First-principles data

In$_{3}$Al$_{2}$GaS$_{3}$Se$_{3}$ (Cm, #8)
functional: PBE0@PBE
calculated band gap: 2.51 eV

W$_{4}$S$_{3}$Se$_{4}$Te (Cm, #8)
functional: hybrid DFT (HSE06)
calculated band gap: 1.35 eV

GeSe$_{2}$ (110) surface (I-42d, #122), thickness t = 15.0 Å
functional: hybrid DFT (HSE06)
calculated band gap: 2.34 eV
measured: bulk GeSe2 (amorphous, glass): optical gap 2.24 eV (approximate)

WMo$_{2}$Si$_{6}$ (001) surface (C222, #21), thickness t = 6.6 Å
functional: HSE06+D3(BJ)
calculated band gap: 0.00 eV

δ′-Ti$_{2}$N (I4$_{1}$/amd, #141)
functional: DFT (r2SCAN)
calculated band gap: 0.00 eV

SrPb2F6 (P-3m1)
functional: HSE06@PBE
calculated band gap: 5.97 eV

AlIn$_{5}$N$_{2}$As$_{3}$Sb (P1, #1)
functional: rSCAN
calculated band gap: 0.00 eV

Sc$_{2}$Ge$_{2}$S$_{5}$ (P-3m1, #164)
functional: DFT (LDA)
calculated band gap: 0.71 eV

WSSe (Cm, #8), 2D sheet, 3 layers thick
functional: HSE06@PBE
calculated band gap: 1.56 eV
measured: WSSe (P3m1): optical gap 1.9 eV (film, 1 layer, 0 K, photoluminescence)

WMo2 (Fmmm), (001) surface, 13.5 Å film
functional: DFT-PBE
calculated band gap: 0.00 eV

Tl$_{3}$VSeS$_{3}$ (R3m, #160)
functional: GW (G₀W₀@PBE)
calculated band gap: 2.65 eV

Sb$_{3}$GaSe$_{3}$STe$_{2}$ (Cm, #8)
functional: DFT (LDA)
calculated band gap: 0.28 eV

Al$_{3}$NPAs (11-20) surface (P3m1, #156), thickness t = 3.7 Å
functional: DFT-PBEsol
calculated band gap: 1.69 eV

Sr$_{2}$Bi$_{2}$O$_{4}$BrCl (Amm2, #38)
functional: DFT-PBEsol
calculated band gap: 3.17 eV

ordered Mo$_{0.5}$W$_{0.5}$Se$_{3}$ (P4cc, #103)
functional: GFN1-xTB (tight binding)
calculated band gap: 0.36 eV

W$_{3}$VS$_{8}$ (Pmm2, #25)
functional: r2SCAN+D3(BJ)
calculated band gap: 0.00 eV

L21 VFe$_{2}$Al
functional: RPBE
calculated band gap: 0.00 eV

AlBP$_{2}$ (P-4m2, #115)
functional: PBE+D2
calculated band gap: 0.64 eV

ordered Ge$_{0.5}$Si$_{0.5}$O$_{2}$ (100) surface (P-42$_{1}$m, #113), thickness t = 6.5 Å
functional: HSE06@PBE
calculated band gap: 4.78 eV

Cu$_{2}$InAlO$_{4}$ (10-10) surface (P-3m1, #164), thickness t = 13.5 Å
functional: HSE06+D4
calculated band gap: 1.54 eV

lautite (CuAsS), (001) surface, thickness t = 10.7 Å
functional: DFT (r2SCAN)
calculated band gap: 0.00 eV

CdSn$_{2}$O$_{3}$ (C2/m, #12)
functional: PBE0@PBE
calculated band gap: 2.50 eV

SnSi$_{2}$ (100) surface (I-4m2, #119), 4.1 Å slab, dangling bonds saturated with H
functional: DFT-PBEsol
calculated band gap: 1.30 eV

ferroelectric LiNbO3 (R3c)
functional: hybrid DFT (HSE06)
calculated band gap: 4.88 eV
measured: optical gap 3.81 eV (powder, direct allowed Tauc fit, UV-Visible Tauc plot)